Simulation summary

When marcasite-type ruthenium diphosphide in Pnnm, orthorhombic is calculated with hybrid DFT (HSE06), the computed direct band gap is 1.78 eV and the computed band gap including spin-orbit coupling is 1.07 eV. In the lab, it shows an optical gap of 0.8 eV (single crystal, 298 K, contains 0.85 wt% Sn from flux, optical absorption edge).
When LiBiF4 in I4_1/a, tetragonal is calculated with hybrid DFT (HSE06), the computed direct band gap is 6.54 eV.
We ran hybrid DFT (HSE06) on CaMgZnP2 in P3m1, trigonal and found that its computed direct band gap is 2.27 eV.
When sodium niobate in Pna2_1, orthorhombic is calculated with hybrid DFT (HSE06), the computed direct band gap is 3.88 eV and the computed band gap including spin-orbit coupling is 3.88 eV. Experimentally, NaNbO3 (Pbcm) has a smallest direct gap of 4.45 eV (295 K, spectroscopic ellipsometry) and a band gap of 3.4 eV (photoconductivity).
When Mg2Ga2Se4S in P-3m1, trigonal is calculated with HSE06+D3, the computed direct band gap is 1.77 eV, the computed band gap including spin-orbit coupling is 1.63 eV, the crystal density is 4.57 g/cm^3 and the E_hull (compound itself excluded from the hull) is 22 meV per atom.
When magnesium hafnate in R3c, rhombohedral is calculated with hybrid DFT (HSE06), the computed direct band gap is 6.98 eV and the computed band gap including spin-orbit coupling is 6.94 eV.
When ordered Sc0.5Al0.5N in Pmc2_1, orthorhombic is calculated with hybrid DFT (HSE06), the computed direct band gap is 4.23 eV.
We ran hybrid DFT (HSE06) on tin monosulfide in Pmn2_1, orthorhombic and found that its computed direct band gap is 1.26 eV. In experiments on SnS (orthorhombic, Pnma), the smallest direct gap is 1.3 eV (bulk).
When CoAl2O4 in Fd-3m is calculated with hybrid DFT (HSE06), the computed direct band gap is 5.19 eV. In the lab, CoAl2O4 (Fd-3m) shows a band gap of 3.9 eV (powder, nanostructure, diffuse reflectance).
When CuV(PO4)2 in P2_1/m, monoclinic is calculated with r2SCAN+U, the computed direct band gap is 1.48 eV.
When BaBiO(BO3) in Pnma is calculated with hybrid DFT (HSE06), the computed direct band gap is 5.14 eV and the computed band gap including spin-orbit coupling is 4.74 eV.
We ran hybrid DFT (HSE06) on ordered inverse spinel magnesium orthotitanate and found that its computed direct band gap is 5.23 eV.
When SnSi2O6 in C2/c, monoclinic is calculated with hybrid DFT (HSE06), the computed direct band gap is 5.33 eV and the computed band gap including spin-orbit coupling is 5.26 eV.
We ran hybrid DFT (HSE06) on AgCd2GaS4 in I-42m, tetragonal and found that its computed direct band gap is 2.09 eV, its computed band gap including spin-orbit coupling is 2.09 eV, its crystal density is 4.66 g/cm^3 and its E_hull (compound itself excluded from the hull) is 0 meV per atom. When AgCd2GaS4 (orthorhombic) is measured, the density is 4.726 g/cm³ (X-ray density from lattice parameters). When AgCd2GaS4 (Pmn21) is measured, the band gap is 2.15 eV (300 K) and the band gap is 2.28 eV (single crystal, 297 K, optical absorption edge).
When ordered Mg0.2Zn0.8O in P3m1, trigonal is calculated with HSE06+D3, the computed direct band gap is 2.76 eV, the crystal density is 5.22 g/cm^3 and the E_hull (compound itself excluded from the hull) is 33 meV per atom. In the lab, Mg0.2Zn0.8O (alloy, Fm-3m) shows a smallest direct gap of 4.73 eV (film, abstract says band gap).
When LaMoO5 in P21/c is calculated with hybrid DFT (HSE06), the computed direct band gap is 3.81 eV.
We ran hybrid DFT (HSE06) on Ta3O6N in Cm, monoclinic and found that its computed direct band gap is 3.74 eV.
We ran HSE06+D3 on Cu2ZnSiTeSe3 in P1 and found that its computed direct band gap is 1.97 eV, its computed band gap including spin-orbit coupling is 1.85 eV, its crystal density is 5.59 g/cm^3 and its E_hull (compound itself excluded from the hull) is 13 meV per atom.
We ran hybrid DFT (HSE06) on CrIrSb4C6O6F26 in P1 and found that its computed direct band gap is 4.33 eV.
We ran hybrid DFT (HSE06) on Tl2HgSiSe4 in I-42m and found that its computed direct band gap is 1.43 eV and its computed band gap including spin-orbit coupling is 1.21 eV.
When Ba3Si6O12N2 in P-3, trigonal is calculated with hybrid DFT (HSE06), the computed direct band gap is 6.61 eV and the computed band gap including spin-orbit coupling is 6.35 eV. Experimentally, it has an optical gap of 5.25 eV (powder, Tauc plot with exponent 1/2, diffuse reflectance).
When ZnBeS2 in R3m, rhombohedral is calculated with DFT (r2SCAN), the computed direct band gap is 3.87 eV.
We ran hybrid DFT (HSE06) on Ag2CdSiO4 in I-4, tetragonal and found that its computed direct band gap is 2.14 eV, its computed band gap including spin-orbit coupling is 1.55 eV, its crystal density is 6.07 g/cm^3 and its E_hull (compound itself excluded from the hull) is 34 meV per atom.
When CrVW2O8 in C2/m, monoclinic is calculated with r2SCAN+U, the computed direct band gap is 1.14 eV.
We ran hybrid DFT (HSE06) on Na2Mn3O7 in P-1, triclinic and found that its computed direct band gap is 3.52 eV, its crystal density is 3.93 g/cm^3 and its E_hull (compound itself excluded from the hull) is -55 meV per atom.
We ran hybrid DFT (HSE06) on Ag2ZnAlF7 weberite and found that its computed direct band gap is 3.89 eV.
We ran r2SCANh on Rb3BiSe3 in P213 and found that its computed direct band gap is 2.99 eV, its computed band gap including spin-orbit coupling is 2.66 eV, its crystal density is 4.37 g/cm^3 and its E_hull (compound itself excluded from the hull) is -74 meV per atom.
We ran hybrid DFT (HSE06) on Ag2GeS3 in Cmc2_1, orthorhombic and found that its computed direct band gap is 1.83 eV. Experiment gives it a smallest direct gap of 2.13 eV (powder, UV-vis diffuse reflectance).
When Hf2TiO6 in Pbcn, orthorhombic is calculated with hybrid DFT (HSE06), the computed direct band gap is 5.14 eV and the computed band gap including spin-orbit coupling is 5.12 eV.
We ran hybrid DFT (HSE06) on double perovskite barium lutetium tantalate and found that its computed direct band gap is 5.07 eV, its computed band gap including spin-orbit coupling is 4.99 eV, its crystal density is 8.19 g/cm^3 and its E_hull (compound itself excluded from the hull) is -75 meV per atom.
We ran r2SCAN+rVV10 on stannite CuZn2GaSe4 in I-42m and found that its computed direct band gap is 1.04 eV.
We ran r2SCAN+U on CuFe2V3O12 in P-1 and found that its computed direct band gap is 0.85 eV.